TaTi₃Sb₂P₂ (No. 156) / DFT (r2SCAN) / energy of formation: -0.9 eV per atom
paramontroseite VO₂, +1.2% biaxial strain in the (010) plane / DFT (r2SCAN) / volume: 11 Å³ per atom [measured: unstrained VO2 (Pnma): volume = 11.21 Å³/atom (diffraction)]
GaAl₂As₂P (No. 8) / DFT (PBEsol) / static permittivity: 12
CuAsS2 (Pnma) / DFT (r2SCAN) / hole mass (harmonic mean over directions): 0.963 m_e
InGa₂P₃ (No. 119), +2.4% biaxial strain in the (001) plane / GFN1-xTB (tight binding) (remark: without LO-TO splitting) / top optical phonon: 333 cm⁻¹
Ti3AsN2 (P63/mmc) / MS2 (remark: doubtful: it includes the strain energy of another functional's geometry) / energy of formation: -1.5 eV per atom
hexagonal WC (No. 187), -1.5% biaxial strain in the (11-20) plane / LDA (VWN) / density of states within about 0.2 eV of the Fermi level: 0.156 states/eV per atom / mean Fermi velocity: 5.472 10⁵ m/s
SiP (No. 12) / r²SCAN+rVV10 / lattice constant a: 15.84 Å / lattice constant b: 3.525 Å / lattice constant c: 9.345 Å / density: 2.368 g/cm³ / mean distance to the nearest neighbour: 2.266 Å / β of the conventional cell: 107.7 ° [measured: SiP (Cmc21): density = 2.4 g/cm³ (powder)]
Y3AlO (Pm-3m) / DFT (r2SCAN) / energy of formation: -1.5 eV per atom
Li₂HgSnSeTe₃ (No. 8), +2.4% uniaxial strain along [010] / DFT-LDA / energy relative to the unstrained cell: 1.988 meV/atom / uniaxial stress, positive in tension: 0.908 GPa
Zn₇S₆Te (No. 44) / optB88-vdW / calculated band gap: 0.8 eV
Ti₂VAu (No. 40) / DFT (PBEsol) / resistivity at 300 K: 43 μΩ cm
PbZn₄SSe₄ (No. 160) / evGW0@PBEsol / calculated band gap: 1.1 eV
BaZnOTe (No. 186) / r²SCAN+D3(BJ) / volume: 25 Å³ per atom
Na₂CaSnSTe₃ (No. 8) / DFT (PBEsol) (remark: without LO-TO splitting) / top optical phonon: 313 cm⁻¹
SrVP₂O₈ (No. 12) / HSE12s (remark: doubtful) / mean electron mass: 3.63 electron masses